Tl2SnAs2S6 (P-3) was studied in rev-vdW-DF2, where its cell volume per atom equals 25.7 A^3/atom. In the lab, it shows a volume of 25.17 Å³/atom (diffraction).
Within r2SCAN+rVV10, CuGeP2 (P-4m2) is found to have a cell volume per atom of 18.3 A^3/atom.
Within r2SCAN, Li4H3F (P3m1) is found to have a cell volume per atom of 9.8 A^3/atom.
Within r2SCAN, Co3Nb3Sb4 (I-43d) is found to have a cell volume per atom of 17.3 A^3/atom.
Al2Pd3La (P6/mmm) was studied in r2SCAN, where its cell volume per atom equals 18.3 A^3/atom.
Within r2SCAN, AlReW2Si5 (I4mm) is found to have a cell volume per atom of 13.4 A^3/atom.
Within r2SCAN, Tc3Ta2Zr (P-3m1) is found to have a cell volume per atom of 16.4 A^3/atom.
Ga2PbO4 (Ama2) was studied in r2SCAN, where its cell volume per atom equals 15.2 A^3/atom. When Ga2PbO4 (Ama2) is measured, the volume is 15.07 Å³/atom (diffraction).
Within rev-vdW-DF2, ScSCl (P21/m) is found to have a cell volume per atom of 23.1 A^3/atom.
NbTa2 (P-3m1) was studied in r2SCAN, where its cell volume per atom equals 18.0 A^3/atom.
Sn3SrBa3Si (Cm) was studied in PBEsol, where its cell volume per atom equals 35.1 A^3/atom.
Cu3Si5P8 (P-4) was studied in r2SCAN, where its cell volume per atom equals 17.8 A^3/atom.